Simulation summary

CuGaF2Cl2 (P4mm) was studied in SCAN, where its computed band-gap energy equals 0.0 eV. Within MACE-MPA-0 (machine-learned potential), Al$_8$C$_3$N$_4$ (R-3m) is found to have a volume of 11 A^3/atom. As measured, it has a volume of 10.93 Å³/atom (diffraction). GaZn (P4/mmm) was studied in DFT (LDA), where its heat of formation equals 0.1 eV atom⁻¹. Within PET-OMat-S (machine-learned potential), Co$_3$Fe (P-3m1) is found to have a c$_{44}$ of 40.80 GPa, a Hill-averaged Poisson ratio of 0.320, a polycrystalline P-wave velocity of 4.856 km/s, a v$_t$ (polycrystal) of 2.500 km/s and a Debye temperature derived from elastic moduli of 374.3 K. Within DFT-PBE, Cu$_2$CoSiO$_4$ (I-42m) is found to have a largest local spin magnetic moment μ$_{spin}$ of 2.445 μB. Within DFT-PBEsol, Ca$_2$MgZn$_3$O$_6$ (R3) (biaxially strained by -3% in the (0001) plane, cell otherwise fixed) is found to have a hole eff. mass (directional harmonic avg.) of 2.091 m0. molybdenum trioxide (Ama2) was studied in DFT-PBE (remark: doubtful), where its electron effective mass m* equals 0.89 m0. Sn$_3$SiGe$_4$ (P3m1) (+0.5% (0001) biaxial strain) was studied in DFT-PBE, where its strain component in the direction normal to (0001) equals -0.190 %.